First-principles data

We ran r²SCAN+rVV10 on Ti3La2Li2O10 (I4/mmm, tetragonal) (at a pressure of 12 GPa) and found that its mean electron effective mass is 0.61 m_e.
We ran GGA-PBE on a two-dimensional (2D) nanosheet of TaBiSe4 (uniaxial strain of +1% in the sheet plane, transverse to the shortest primitive vector) and found that its transverse strain in the plane is -0.304 %.
When LiF (Fm-3m) is calculated with PET-OMat-S (machine-learned potential), the volume is 8.4 Å³/atom. As measured, it has a volume of 8.17 Å³/atom (diffraction).
When a two-dimensional (2D) nanosheet of GeSb2Se4 is calculated with PBE+SOC (remark: doubtful), the work function is 5.50 eV.
When TaBiCs4H12 (P-3m1, trigonal) is calculated with PET-MAD-S 1.6+D3(BJ) (machine-learned potential), the elastic constant C44 is 12.75 GPa.
When Ga4Mo (Immm, orthorhombic) (at a pressure of 4 GPa) is calculated with GGA-PBEsol, the lattice constant a is 3.792 Å, the lattice constant b is 5.846 Å, the lattice constant c is 7.353 Å, the density is 7.636 g/cm³, the mean distance to the nearest neighbour is 2.417 Å and the shortest distance from Mo to its first shell of neighbours is 2.784 Å.
When AuIn (P3m1) (-2% biaxial strain in the (0001) plane) is calculated with GGA-PBE, the density of states within about 0.4 eV of the Fermi level is 0.338 states/eV per atom, the energy relative to the unstrained cell is 2.207 meV/atom and the mean in-plane stress, positive in tension is -0.783 GPa.
We ran SCAN on NaCl-type strontia and found that its volume is 17.2 Å³/atom. Measurements on it find a volume of 17.18 Å³/atom (diffraction).